First-principles data

DFT (r2SCAN) gives AgBi<sub>2</sub>ScS<sub>5</sub> (Cmc2<sub>1</sub>) a mean atomic volume of 23.8 Å^3/atom.
When TiSb2 (I4/mcm) is measured, the volume is 21.42 Å³/atom (293 K, diffraction). DFT (r2SCAN) gives TiSb<sub>2</sub> (titanium diantimonide) (I4/mcm) a mean atomic volume of 21.7 Å^3/atom.
DFT (r2SCAN) gives Ba<sub>3</sub>Pd<sub>2</sub>ThO<sub>9</sub> (P-3m1) a mean atomic volume of 14.7 Å^3/atom.
r2SCAN+U predicts that CsPuRuO<sub>6</sub> (Imma) has a mean atomic volume of 16.4 Å^3/atom.